DFT results

When rhombohedral La2PbTiO6 in No. 146 is calculated with EV93, the calculated largest E_g near the Fermi energy is 2.615 eV and the calculated energy separation between the highest filled and lowest empty states is 2.615 eV.
When triclinic ordered Rb2.5K1.5ThSe4 in No. 1 is calculated with r2SCAN, the calculated bandgap energy is 2.1 eV.
We ran r2SCAN on As substituting for S in CdHg2SSe2 in Cm (1 in 6) (remark: doubtful) and found that its total spin moment m_s of the cell is 0.499 μB and its maximum spin magnetic moment on a single atom is 0.105 μB.
When monoclinic ordered Sc4CTe0.5Se0.5S in No. 12 is calculated with mTASK, the density of states within about 0.4 eV of the Fermi energy is 0.488 states/eV per atom.
When monoclinic ordered KI0.5Br1.5 in No. 12 is calculated with MACE-MPA-0 (machine-learned potential), the E_form is -1.4 eV/atom.
We ran r2SCAN on tetragonal Hf5Rh4Cu in No. 123 and found that its unit cell dimension a is 3.284 Å and its lattice parameter c is 15.86 Å.
We ran HSE06 on the (101) surface plane of tetragonal TaRh2 in No. 141 (thickness t = 7.6 Å) and found that its calculated bandgap energy is 0.0 eV.
We ran HSE06 on monoclinic CuBi3O6 in No. 10 (remark: doubtful) and found that its calculated largest E_g near the Fermi energy is 1.488 eV.
We ran HISS on As_Se (site 1 of 5) in a sheet of ordered GaTe0.375Se0.625 (10% As-doped) (remark: doubtful) and found that its IP is 6.1 eV.
We ran PBEsol on a neutral Fe vacancy in Be12Fe in I4/mmm (52-atom cell) and found that its density of states within about 0.4 eV of the Fermi energy is 0.178 states/eV per atom.
When cubic Rh2NiGe in No. 225 is calculated with PBEsol+DMFT, the long-time d-shell moment in the paramagnet (maximum over sites) is 0.607 μB and the largest instantaneous d-shell moment m_inst is 1.188 μB.
We ran r2SCAN+rVV10 on the (110) surface plane of orthorhombic InGa2Sb3 in No. 36 (thickness t = 13.0 Å) and found that its surface formation energy is 0.6 J/m^2.
We ran r2SCAN on Sn_Ta in monoclinic Zn3Ta2O8 in No. 15 (1-in-4 replacement) and found that its calculated largest E_g near the Fermi energy is 3.687 eV and its calculated energy separation between the highest filled and lowest empty states is 0.000 eV. Experiment gives undoped Zn3Ta2O8 (C2/c) a band gap of 4.5 eV (powder, UV-Vis diffuse reflectance).
When HfIr3Ge4 in Pm is calculated with r2SCAN, the cell volume per atom is 17 A^3/atom.
When the (10-10) surface plane of hexagonal YAuIn in No. 189 (thickness t = 6.6 Å) is calculated with HSE06, the calculated bandgap energy is 0.0 eV.
When hexagonal pentatitanium trisilicide is calculated with HSE06, the density of states within about 0.4 eV of the Fermi energy is 0.411 states/eV per atom.
We ran vdW-DF3-opt2 on a neutral Te-on-S antisite (site 4 of 5) in Hf2Zr2S5Te3 in P1 (24-atom cell) and found that its density of states within about 0.4 eV of the Fermi energy is 0.203 states/eV per atom.
We ran PBEsol on NaFeGe2O6 in C2/c (remark: not the ground state) and found that its calculated bandgap energy is 0.8 eV.
When triclinic Cu3As2O8 in No. 2 is calculated with vdW-DF2 (remark: not the ground state; doubtful: the moment doesn't fit the electron count, so bands are partly filled on this k-mesh), the maximum spin magnetic moment on a single atom is 0.545 μB.
We ran r2SCAN on V_Mg[0] in cubic Mg2Pt6B in No. 225 (36-atom supercell) and found that its density of states within about 0.4 eV of the Fermi energy is 0.550 states/eV per atom.
When the (110) surface of Ir2AuZn3 in P4/mmm (4.4 Å film) is calculated with r2SCAN, the surface formation energy is 1.6 J/m^2.
When the (10-10) surface plane of trigonal ScRu3Sn2 in No. 164 (thickness t = 3.9 Å) is calculated with PBEsol+DMFT, the calculated bandgap energy is 0.0 eV.
We ran HSE06 on Cu_Rh (site 2 of 3) in orthorhombic La2Rh4AgAs3 in No. 21 (1-in-12 replacement) and found that its density of states within about 0.4 eV of the Fermi energy is 0.393 states/eV per atom.
We ran SG4 on the (100) surface plane of tetragonal Ta2NbMo5 in No. 139 (thickness t = 11.2 Å) (remark: doubtful: it includes the strain energy of another functional's geometry) and found that its surface formation energy is 3.1 J/m^2.
We ran MACE-MPA-0 (machine-learned potential) on V_Ni[0] in tetragonal Zr2Pt3NiSi4 in No. 115 (40-atom supercell, referenced to the pure elements) and found that its defect formation energy is 1.7 eV.
When Mn_I[0] in trigonal Mn2GeI6 in No. 162 (27-atom supercell, referenced to the pure elements) is calculated with r2SCAN+rVV10 (remark: not the ground state), the defect formation energy is 3.1 eV.
When the (11-20) surface plane of rhombohedral Sc4Au2CuGa in No. 166 (thickness t = 4.7 Å) is calculated with HSE06, the work function is 3.8 eV.
When the (110) surface plane of tetragonal MgMnAu2 in No. 123 (thickness t = 11.3 Å) is calculated with HSE06, the work function is 4.2 eV.
When the (110) surface plane of tetragonal Ti2RuAu in No. 123 (thickness t = 10.7 Å) is calculated with PBEsol, the work function is 4.4 eV.
When Se_i[0] in triclinic ordered PtS0.25Se1.25Te0.5 in No. 1 (24-atom supercell) is calculated with r2SCAN, the density of states within about 0.4 eV of the Fermi energy is 0.263 states/eV per atom.
When Pb_Cu in monoclinic ordered CuGaS0.5Te1.5 in No. 5 (1-in-8 replacement) is calculated with r2SCAN-L, the calculated largest E_g near the Fermi energy is 0.419 eV and the calculated energy separation between the highest filled and lowest empty states is 0.000 eV.
We ran LDA on S_C (site 2 of 2) in rhombohedral TiMoC in No. 160 (1-in-8 replacement) (remark: doubtful: it includes the strain energy of another functional's geometry) and found that its substitution energy is 0.3 eV.